* C10F4N4S4 [P21/c]: rVV10 (remark: doubtful) hole mass (harmonic mean over directions) 1.845 m_e
* rhombohedral Fe3 N2 [R-3c]: r2SCAN energy of formation 0.35 eV/atom
* cubic Pr3 Sn1 [Pm-3m]: HSE06 computed band gap 0.00 eV
* Ruddlesden-Popper Ba2SnO4 [I4/mmm]: SCAN median energy of the optical transitions 8.988 eV
* monoclinic Al2 Ca3 Ga4 [C2/m]: PET-MAD-S 1.6 (machine-learned potential) volume 22.2 Å³/atom
* orthorhombic S2 Sc4 Te1 [Cmcm], under biaxial strain of +1% in the (010) plane: r2SCAN longest distance from Sc to its first shell of neighbours 2.606 Å, strain normal to the (010) plane -1.198 %
* Ni2ZnSn4 [R-3m]: PET-OMat-S (machine-learned potential) energy of formation -0.17 eV/atom
* orthorhombic Ba1 O12 Sr3 Ti4 [Amm2], with the lattice vectors of BaSr3Zr4O12: BLYP computed band gap 1.77 eV; vs lab value: Ba0.25Sr0.75TiO3 (alloy, Pm-3m): band gap 3.4 eV (film, UV-vis spectrophotometry)
* monoclinic C10H8BrSb3O2 [P2_1/m]: HSE06+D3(BJ) (remark: doubtful: it includes the strain energy of another functional's geometry) energy of formation 0.25 eV/atom
* Cs2GeCl2At2 [I4/mmm]: PBEsol lowest optical phonon at the zone centre (negative if imaginary) -121.4 cm⁻¹
* monoclinic Fe3 Ni7 [C2/m], under biaxial strain of +4.5% in the (001) plane: MEAM (force field) energy relative to the unstrained cell 41.37 meV/atom, mean in-plane stress, positive in tension 12.32 GPa
* monoclinic Mo7 W5 [P2/m], under biaxial strain of -1% in the (001) plane: PBEsol reflectance at 589 nm 59.41 %, extinction coefficient at 589 nm 3.797, refractive index at 193 nm 1.028, extinction coefficient at 193 nm 3.457